At the hybrid DFT (HSE06) level, ordered Hg$_{0.25}$Zn$_{0.75}$S$_{0.5}$Te$_{0.5}$ (R3m) shows a calculated smallest direct gap of 0.171 eV. At the PBEsol+SOC level, UAuGa (P6$_3$/mmc) shows a density of states within about 0.2 eV of the Fermi level of 1.522 states/eV per atom, a largest spin moment on one atom of 2.306 μB and a largest orbital moment on one atom, in size of 1.069 μB. At the DFT (LDA) level, SeOF$_2$ (P2$_1$/m) shows a volume of 14.1 Å³/atom. In experiments on SeOF2 (Pca21), the volume is 16.44 Å³/atom (diffraction). According to GFN1-xTB (tight binding), ordered Ga$_{0.25}$Al$_{0.75}$P$_{0.75}$Sb$_{0.25}$ (R3m) has a bulk modulus of 71 GPa. At the HSE06+D3(BJ) level, C$_2$H$_7$N$_3$S$_2$ (P$\bar{1}$) (pressure: 3 GPa) (remark: doubtful: the cell may not be fully relaxed) shows a mean electron effective mass of 1.50 m_e. According to r2SCAN+rVV10, ZrNbSe$_4$ (P2/m) (under uniaxial strain of -1.5% in the [001] direction) has a lattice constant a of 6.231 Å, a lattice constant b of 3.636 Å, a lattice constant c of 6.215 Å, a density of 5.898 g/cm³, a mean distance to the nearest neighbour of 2.622 Å and a shortest distance from Zr to its first shell of neighbours of 2.667 Å. According to GW (G₀W₀@r2SCAN), C$_{14}$H$_{16}$Cl$_2$N$_2$O$_6$ (P$\bar{1}$) has a calculated band gap of 4.15 eV. According to DFT (r2SCAN), Ba2Pd6GaAs (R-3m) has a volume of 21.9 Å³/atom. According to PET-OMat-S (machine-learned potential), cubic BaFeO$_3$ (Pm$\bar{3}$m) (under uniaxial strain of -1.2% in the [111] direction) has a volume of 13.0 Å³/atom. Measurements on unstrained BaFeO3 (R3m) find a volume of 13.08 Å³/atom (293 K, diffraction). According to DFT (PBEsol), ZrTeF$_2$ (Pmmn) (lattice parameters set to ThTeF$_2$ values) has an onset of strong absorption (10 per μm) of 1.211 eV, a reflectance at 589 nm of 42.62 %, a refractive index at 589 nm of 3.162, an extinction coefficient at 589 nm of 2.172, a refractive index at 193 nm of 1.790 and an extinction coefficient at 193 nm of 0.950. At the DFT (LDA) level, ZrO$_2$ (Pbca) (remark: doubtful: it includes the strain energy of another functional's geometry) shows an energy relative to the P3121 structure of -412.3 meV/atom. According to DFT (PBEsol), the Ce-Fe-Zn compound CeFe2Zn3 (P6/mmm) (remark: doubtful) has a formation energy of -0.07 eV/atom. At the DFT (LDA) level, Cl (Pbca) (remark: doubtful: it relaxed to a cell whose proportions differ from the given one's by over 8%) shows a mean electron effective mass of 1.41 m_e. According to hybrid DFT (HSE06), V$_2$MoTiN$_4$ (P$\bar{6}$m2) has a lowest optical phonon at the zone centre (negative if imaginary) of 165.1 cm⁻¹. At the HSEsol level, Hf2TiMo9 (Immm) shows a density of states within about 0.4 eV of the Fermi level of 0.492 states/eV per atom. At the hybrid DFT (HSE06) level, Ca2AlBiO6 (I4/m) shows a calculated smallest direct gap of 3.054 eV. At the MACE-MPA-0 (machine-learned potential) level, FeCu2Al4 (I4/mmm) shows a lowest optical phonon at the zone centre (negative if imaginary) of 102.5 cm⁻¹. At the DFT (PBEsol) level, BaAu$_2$Al$_2$ (P4/nmm) (pressure: 2 GPa) shows a volume of 21.7 Å³/atom. At the DFT (PBEsol) level, TaCo$_3$Al$_2$ (P4/mmm) shows a density of states within about 0.2 eV of the Fermi level of 0.511 states/eV per atom. According to DFT (PBEsol), Ru$_2$AlB$_2$ (Cmmm) has a formation energy of -0.38 eV/atom. At the DFT (r2SCAN) level, Sr2TeSeV4O16 (C2/m) (at 1.5 GPa) shows a lattice constant a of 16.48 Å, a lattice constant b of 5.715 Å, a lattice constant c of 8.384 Å, a density of 3.984 g/cm³, a mean distance to the nearest neighbour of 1.804 Å and a shortest distance from O to its first shell of neighbours of 1.648 Å. At the HSE06+D3 level, S (C2/c) (pressure: 1.5 GPa) shows a calculated band gap of 2.60 eV. In experiments on S (native sulfur, Fddd) at ambient pressure, the band gap is 2.6 eV (approximate). At the optB86b-vdW level, Sn$_2$PbBi$_2$ (I4/mmm) shows a formation energy of 0.07 eV/atom. According to DFT (PBEsol), Mn3Pt5 (P2/m) (-1% biaxial strain in the (001) plane) has a calculated band gap of 0.00 eV. According to DFT (r2SCAN), Zr$_2$MnRh (Immm) has a volume of 16.8 Å³/atom. According to DFT (r2SCAN), K$_3$Mg$_2$F$_7$ (I4/mmm) has a volume of 13.7 Å³/atom. At the DD-RSH-CAM level, Ca$_2$Ti$_2$SnO$_8$ (C2/m) (uniaxial ε_[001] = +3%, ε$_⊥$ = 0) shows a calculated smallest direct gap of 6.517 eV. At the hybrid DFT (HSE06) level, Rb$_2$MgIBr$_3$ (Immm) (pressure: 6 GPa) shows a lattice constant a of 4.989 Å, a lattice constant b of 5.322 Å, a lattice constant c of 16.18 Å, a density of 4.344 g/cm³, a mean distance to the nearest neighbour of 2.728 Å and a shortest distance from I to its first shell of neighbours of 2.661 Å. According to WC, monoclinic BaBiO3 (C2/m) (+3% uniaxial strain along [001]) has a density of states within about 0.2 eV of the Fermi level of 0.091 states/eV per atom, an energy relative to the unstrained cell of 7.028 meV/atom and a uniaxial stress, positive in tension of 4.533 GPa. According to rev-vdW-DF2, TeSO$_4$ (C2/c) (pressure: 8 GPa) has a mean electron effective mass of 0.82 m_e. According to evGW0@r2SCAN, SF$_6$ (Im$\bar{3}$m) (pressure: 6 GPa) has a calculated smallest direct gap of 13.53 eV. According to PBEsol+DMFT, MnP-type NiGe has a largest lasting moment of a d shell in the paramagnet of 0.021 μB, a largest instantaneous moment of a d shell of 0.986 μB and a mass enhancement of the quasiparticles of 1.160.